DFT results

crystal, symmetry, case, experiment, method, formation enthalpy [eV per atom]
orthorhombic RbVF4, "Cmcm, #63", -, -, r²SCAN+U, -3.20
MnO, I-4m2, -, "MnO (Fm-3m): formation enthalpy -385.2 kJ/mol (powder, tabulated thermochemical value)", PBE+U, -2.02
monoclinic Ca2YOsO6, "P21/c, #14", -, -, DFT-r2SCAN, -2.75
tetragonal BaMgSi2O6, "I4/mmm, #139", no spin, -, r²SCAN+rVV10, -3.11
trigonal CeCrOsO6, "P-31c, #163", -, -, r²SCAN+U, -2.38
trigonal LiCrVF6, "P-31c, #163", -, -, r²SCAN+rVV10, -3.16
MnNb4N5, Cm, -, -, DFT-r2SCAN, -1.18
hexagonal VWB4, "P6/mmm, #191", -, -, DFT-r2SCAN, -0.42
tetragonal Ta3ReOs4B2, "P4/mbm, #127", -, -, DFT-PBE, -0.40
Ca2CdTeO6, P21/c, -, -, DFT-r2SCAN, -2.19
monoclinic ZnWO4, "P2/c, #13", -, formation enthalpy -293 kcal/mol (298 K), DFT-PBE, -1.93
tetragonal NbCo4Be2Si2, "I4/mmm, #139", -, -, DFT-r2SCAN, -0.49
CsSnBrCl2, P4/mmm, -, -, r²SCAN+rVV10, -1.58
cubic Ba2YTaO6, "Fm-3m, #225", -, -, DFT-r2SCAN, -3.48
tolbachite (CuCl2), -, -, "formation enthalpy -220.1 kJ/mol, or -0.7604 eV/atom (298 K)", r²SCAN+D4, -0.78
rhombohedral ordered K0.5Li2.5P, "R-3m, #166", -, -, DFT-r2SCAN, -0.67
cubic NaFeO2, "Fd-3m, #227", -, "NaFeO2 (phase not stated): formation enthalpy -706.1 kJ/mol, or -1.8296 eV/atom (298.15 K)", r²SCAN+U, -1.77
trigonal Li2MgS2, "P-3m1, #164", -, -, DFT-HSE06, -1.49
CO2 phase V, -, -, -, DFT-HSE06, -0.93
NpNiB4, Pbam, -, -, DFT-r2SCAN, -0.50
trigonal Ba3Cr3N8, "P3m1, #156", -, -, DFT-r2SCAN, -0.63
orthorhombic CeTaO4, "Cmc21, #36", -, -, DFT-r2SCAN, -3.48
cubic PtSi2, "Pa-3, #205", -, -, DFT-PBE, -0.29
orthorhombic Ce4Ni15Al5, "Cmmm, #65", -, -, DFT-r2SCAN, -0.47
monoclinic SbAsO4, "P21/m, #11", -, -, DFT-r2SCAN, -1.36
orthorhombic SiOI2, "Cmc21, #36", -, -, r²SCAN+rVV10, -1.32
orthorhombic KRuWO6, "Pmmm, #47", -, -, DFT-r2SCAN, -1.78
U2Co3Si5, Ibam, -, -, DFT-r2SCAN, -0.57
orthorhombic KCuF4, "Cmcm, #63", -, -, DFT-HSE06, -2.04
orthorhombic SrYCuTe3, "Cmcm, #63", -, -, r²SCAN+rVV10, -1.42
rhombohedral BiAs3Te6, "R-3m, #166", -, -, r²SCAN+rVV10, -0.03
monoclinic CaCrSiO4, "C2/c, #15", -, -, DFT-r2SCAN, -2.82